DFT results

α-tin / WC / Poisson's ratio ν_H in the Hill approximation: 0.281 / estimated Vickers hardness (empirical correlation): 3.296 GPa / longitudinal wave velocity of the polycrystalline aggregate: 3.555 km s⁻¹ / polycrystalline shear wave velocity: 1.960 km s⁻¹ / Debye characteristic temperature from elastic data: 199.4 K; vs lab value: Debye temperature = 210 K (gray, calorimetric, low-temperature limit); Sn (I41/amd): Vickers hardness = 5 kgf/mm² (typical value), longitudinal speed of sound = 3.3 km/s (isotropic), transverse speed of sound = 1.67 km/s (polycrystal, 295 K); Sn (beta (white tin), I41/amd): Poisson's ratio = 0.33